First-principles data

Compound  Symmetry  Case  Method  Work function φ [eV]  experiment
(001) CsZr14S12 surface  Cmmm  -  r2SCAN meta-GGA  1.21  -
monoclinic BaBiO3  C2/m  (100) surface  r2SCAN meta-GGA  3.04  -
BaPtAs  P-6m2  (11-21) surface  r2SCAN meta-GGA  3.03  -
(0001) CdI2-type TiTe2 surface  -  -  r²SCAN+D4  4.99  TiTe2 (1T-CdI2 type, P-3m1): work function 5.5 eV ((001) face, very-low-energy electron diffraction)